Calculations on a (110)-oriented B4CO4 surface (I-4, #82) (4.0 Å thin film) with MVS yield a calculated lowest direct bandgap of 4.865 eV.

With rVV10, we obtain for a 2D slab of CuAsSe2 (Pnma, #62) (number of layers: 1) (remark: doubtful: the gap is so narrow that the bands may be crossed or inverted) a calculated lowest direct bandgap of 0.129 eV.

Calculations on Sr4Sb2O (I4mm, #107) with HSE yield a calculated lowest direct bandgap of 1.730 eV.

Calculations on Te2As2Se (R-3m, #166) with HSE03 yield a calculated lowest direct bandgap of 0.788 eV and a directionally averaged hole effective mass (harmonic mean) of 0.252 mₑ.

Calculations on a (11-20)-oriented InAlBP3 surface (P3m1, #156) (3.7 Å thin film) with GGA-PBEsol yield a calculated lowest direct bandgap of 1.468 eV.

With HSE, we obtain for a (11-20)-oriented ordered In0.25Al0.75As surface (P3m1, #156) (6.1 Å thin film) a calculated lowest direct bandgap of 1.692 eV.

Calculations on a (100)-oriented ordered CdS0.6Se0.4 surface (Immm, #71) (3.9 Å thin film) with HSE yield a calculated lowest direct bandgap of 2.599 eV.

Calculations on a (11-20)-oriented KN3 surface (R-3m, #166) (10.3 Å thin film) with r²SCAN yield a calculated lowest direct bandgap of 4.452 eV.

Calculations on a 2D slab of ScBiTe3 (R3m, #160) (number of layers: 1) with HSE06+D3 yield a calculated lowest direct bandgap of 1.870 eV.

With HSE, we obtain for ullmannite-type IrBiSe a calculated lowest direct bandgap of 1.644 eV.

With r²SCAN, we obtain for a (100)-oriented Li2ZrO3 surface (Cmmm, #65) (4.2 Å thin film) a calculated lowest direct bandgap of 4.954 eV. Experiment gives bulk Li2ZrO3 (C2/c) a smallest direct gap of 5.5 eV (powder, UV-vis diffuse reflectance).

Calculations on ordered YSc0.5Ga0.5N2 (C2/m, #12) with HSE yield a calculated lowest direct bandgap of 2.414 eV.

Calculations on a (11-20)-oriented ordered Cd0.2Hg0.2Zn0.6Te surface (R3m, #160) (4.4 Å thin film) with HISS yield a calculated lowest direct bandgap of 3.014 eV.

With GGA-PBEsol, we obtain for a (110)-oriented Pb4SnSeTe4 surface (I4mm, #107) (6.4 Å thin film) a calculated lowest direct bandgap of 0.676 eV.

Calculations on a (110)-oriented film of Fr2Se (thickness ≈ 15 Å, K substituted for the outermost Fr) with r²SCAN yield a calculated lowest direct bandgap of 1.634 eV.

Calculations on antiferroelectric KCN with PBEsol+D3(BJ) yield a calculated lowest direct bandgap of 5.413 eV.